When Ge3SiO8 in #3 (+1.5% shear strain between [001] and [010]) is calculated with rigid-ion Morse (force field), the energy relative to the unstrained cell is 0.553 meV/atom and the shear stress is 1.299 GPa. When Ru2FePb in #225 is calculated with PBEsol, the density is 12.70 g/cm³, the mean distance to the nearest neighbour is 2.703 Å, the lattice constant a is 6.242 Å and the mean distance from the Pb site to its 8 nearest neighbours is 2.703 Å. As measured, unstrained LaNiBN (P4/nmm) has a volume of 13.29 Å³/atom (diffraction). When LaNiBN in #129 (+1.6% biaxial strain in the (110) plane) is calculated with r2SCAN, the volume is 13 Å³ per atom. When HfWN2 in #187 is calculated with PBEsol, the elastic constant C13 is 222.8 GPa, the elastic constant C33 is 446.1 GPa, the elastic constant C44 is 167.8 GPa, the Poisson's ratio (Hill average) is 0.280, the longitudinal speed of sound in a polycrystal is 5.962 km/s and the transverse speed of sound in a polycrystal is 3.296 km/s.